crystal & space group & case & theory & mean atomic volume [Å³/atom] & experimental value \\
\hline
Rb2FeF5 & P4/mmm & +3% uniaxial strain along [001] & r²SCAN & 19.1 & unstrained Rb2FeF5 (Pnma): volume 16.48 Å³/atom (diffraction) \\
Mo2WS2Se4 & Cm & (001) biaxial strain, ε = -1.2% & PET-OMAD-S+D3(BJ) (machine-learned potential) & 17.6 & - \\